{"formula": "Ge1 W1 Zr1", "sg": "I4/mmm", "xc": "MACE-MPA-0 (machine-learned potential)", "formation energy from the elements [eV/atom]": -0.46}
{"formula": "Mg2 Pu1", "sg": "Fd-3m", "xc": "DFT-r2SCAN", "formation energy from the elements [eV/atom]": 0.00}
{"formula": "Na3WO4", "sg": "I-42m", "xc": "DFT-r2SCAN", "remark": "doubtful: a missing or small moment may come from starting with too little spin, or none", "formation energy from the elements [eV/atom]": -2.00}
{"formula": "Al3 Ga3 N2 P4", "sg": "P3m1", "xc": "DFT-PBEsol", "formation energy from the elements [eV/atom]": -0.45}
{"formula": "Co1 Nb5 Pt1 Ru5", "sg": "Imm2", "xc": "DFT-HSE06", "formation energy from the elements [eV/atom]": -0.33}
{"formula": "Co1 F6 Sc1", "sg": "R-3", "xc": "DFT-PBEsol", "formation energy from the elements [eV/atom]": -2.80}
{"formula": "Ag1 Cu1 O4 Y2", "sg": "P-6m2", "xc": "DFT-HSE06", "formation energy from the elements [eV/atom]": -2.51}
{"formula": "Al1 Pt1 Ru1", "sg": "Cmcm", "xc": "r2SCAN+rVV10", "remark": "doubtful: it includes the strain energy of another functional's geometry", "formation energy from the elements [eV/atom]": -0.48}
{"formula": "Al2 Co1 Nb1", "sg": "I4/mmm", "case": "ferromagnetic", "xc": "DFT-PBEsol", "formation energy from the elements [eV/atom]": -0.12}
{"formula": "Pt2 Ti1 Y1", "sg": "P4/mmm", "xc": "PET-OMAD-S (machine-learned potential)", "formation energy from the elements [eV/atom]": -0.96}
{"formula": "O6 Pb1 V2", "sg": "P-31m", "lab value": "O6 Pb1 V2 (Pnma): formation enthalpy = -1842 kJ/mol (room-temperature solution calorimetry)", "xc": "DFT-r2SCAN", "formation energy from the elements [eV/atom]": -2.28}
{"formula": "Ga4 N3 P1", "sg": "R3m", "xc": "PET-OMat-S (machine-learned potential)", "formation energy from the elements [eV/atom]": -0.31}
{"formula": "As1 La1 O1 Pt1", "sg": "P4/nmm", "xc": "DFT-PBEsol", "formation energy from the elements [eV/atom]": -1.91}
{"formula": "Sc5TiRu8In2", "sg": "P2/m", "xc": "DFT-HSE06", "formation energy from the elements [eV/atom]": -0.62}
{"formula": "B2 La1 Ru3", "sg": "P6/mmm", "xc": "MS-B86bl", "formation energy from the elements [eV/atom]": -0.39}
{"formula": "Hg1 Se5 Sn4", "sg": "R-3m", "xc": "rMS-RPBEl", "remark": "doubtful: it includes the strain energy of another functional's geometry", "formation energy from the elements [eV/atom]": -0.25}
{"formula": "Ba1 In5 Ir2", "sg": "Immm", "xc": "MACE-MPA-0 (machine-learned potential)", "formation energy from the elements [eV/atom]": -0.31}
{"formula": "Ni1 Si2 Ti2", "sg": "P4/mbm", "xc": "DFT-PBEsol", "formation energy from the elements [eV/atom]": -0.82}
{"formula": "Sr5PbSe6", "sg": "P-31m", "xc": "DFT (LDA)", "formation energy from the elements [eV/atom]": -1.90}
{"formula": "B7Bi3As2Sb2", "sg": "R3m", "xc": "PET-MAD-S 1.6 (machine-learned potential)", "formation energy from the elements [eV/atom]": 0.46}
{"formula": "CeOI2", "sg": "R3m", "xc": "SevenNet-l3i5+D3(BJ) (machine-learned potential)", "formation energy from the elements [eV/atom]": -2.25}
{"formula": "Hf1 O6 Pb2 Zr1", "sg": "P4mm", "xc": "DFT-PBEsol", "formation energy from the elements [eV/atom]": -2.61}
{"formula": "Ga2 Se6 Sr3", "sg": "I4/mmm", "xc": "TM", "formation energy from the elements [eV/atom]": -1.30}
{"formula": "post-perovskite Al2O3", "lab value": "Al2O3 (phase not stated): formation enthalpy = -1676 kJ/mol (298.15 K)", "xc": "TPSS", "remark": "doubtful: it includes the strain energy of another functional's geometry", "formation energy from the elements [eV/atom]": -2.88}